We ran r²SCAN on CoHfGe (Pnma) (+2.4% (001) biaxial strain) and found that its volume is 15.3 Å³ per atom. When PdMn (P4/mmm) is calculated with r²SCAN (remark: not the ground state; doubtful: it relaxed to a cell whose proportions differ from the given one's by over 8%), the volume is 15.0 Å³ per atom. When PdMn (P4/mmm) is measured, the volume is 14.84 Å³/atom (diffraction). When C9H7As3 (P-1) is calculated with rVV10, the volume is 13.6 Å³ per atom. We ran r²SCAN on Cu2AuLa (R3m) and found that its volume is 20.2 Å³ per atom. We ran r²SCAN on anti-CdI2-type Ti2O and found that its volume is 12.2 Å³ per atom. When Sr2AlNbO6 (Fm-3m) is calculated with r²SCANh, the volume is 11.7 Å³ per atom. When NiTa2TiSi4 (Pmm2) (under 3 GPa) is calculated with GGA-PBEsol, the volume is 14.0 Å³ per atom. We ran MACE-MPA-0 (machine-learned potential) on bcc K and found that its volume is 74.8 Å³ per atom. Experiment gives K (Im-3m) a volume of 71.77 Å³/atom (66 K, diffraction). We ran r²SCAN+D3(BJ) on TaW3Se8 (P-6m2) (+1% uniaxial strain along [11-20]) and found that its volume is 21.0 Å³ per atom. When PtHfS2Se2 (Cm) is calculated with rVV10, the volume is 22.6 Å³ per atom. When V5MgO12 (C2) (under uniaxial strain of +2% in the [100] direction) is calculated with HSE12s, the volume is 13.6 Å³ per atom. When HfRb4Te4 (I-42m) is calculated with HSE, the volume is 60.7 Å³ per atom. When Ba2RuFeO6 (Fm-3m) (+0.75% uniaxial strain along [111]) is calculated with GGA-PBEsol, the volume is 12.6 Å³ per atom. We ran vdW-DF2 on InSc3O (Pm-3m) and found that its volume is 18.7 Å³ per atom. When BaSe (P63/mmc) is calculated with GGA-PBEsol, the volume is 42.9 Å³ per atom. When BaSe (Fm-3m) is measured, the volume is 35.94 Å³/atom (diffraction). We ran HSE on BiInK2I6 (R3) and found that its volume is 48.2 Å³ per atom. When Ta4TiV3Fe4 (P2/m) is calculated with PET-OMat-S (machine-learned potential), the volume is 14.2 Å³ per atom. When In2ZrHf3C2 (P-3m1) is calculated with r²SCAN, the volume is 17.7 Å³ per atom. When CoIrLaO6 (P312) (under 4 GPa) is calculated with MACE-MPA-0 (machine-learned potential), the volume is 12.7 Å³ per atom. When MoO3 (P6/mmm) is calculated with r²SCAN+SOC, the volume is 10.6 Å³ per atom. When MoO3 (Pnma) is measured, the volume is 12.69 Å³/atom (diffraction). We ran HSE06+D3 on C8H6Se2 (P21/c) (under 1 GPa) and found that its volume is 11.6 Å³ per atom. When CdHg2ZnS4 (Ama2) is calculated with Stillinger-Weber (force field), the volume is 23.7 Å³ per atom. When O (P42/mnm) (under 4.5 GPa) is calculated with PBEsol+D3, the volume is 12.8 Å³ per atom. We ran PET-MAD-S 1.6+D3(BJ) (machine-learned potential) on cubic ZnO2 (under uniaxial strain of +3% in the [111] direction) and found that its volume is 9.7 Å³ per atom. We ran GGA-PBEsol on LaGeTeO6 (P312) and found that its volume is 13.6 Å³ per atom. We ran vdW-DF-C09 on TaHfBa2O6 (P4/mmm) and found that its volume is 14.0 Å³ per atom. We ran GGA-PBEsol on Cu7Pt2 (Immm) and found that its volume is 12.3 Å³ per atom. We ran r²SCAN on Zr3Mg5 (I4/mmm) (-1.5% (001) biaxial strain) and found that its volume is 21.9 Å³ per atom. We ran HSE06+D3(BJ) on C9H5N (P-1) (under 2 GPa) and found that its volume is 9.6 Å³ per atom. Measurements on C9H5N (P-1) at ambient pressure find a volume of 11.28 Å³/atom (120 K, diffraction). We ran r²SCAN on Ti4CN3 (Cmmm) (under uniaxial strain of -0.8% in the [010] direction) and found that its volume is 9.6 Å³ per atom. We ran rev-vdW-DF2 on CaS2C2O6F6 (R-3) (+1.2% (0001) biaxial strain) (remark: doubtful: the pseudopotential, basis or grid may have caused an error) and found that its volume is 15.0 Å³ per atom. When Ag2ScO4 (I41/a) (under uniaxial strain of -0.75% in the [001] direction) is calculated with PET-MAD-S 1.6 (machine-learned potential), the volume is 11.5 Å³ per atom.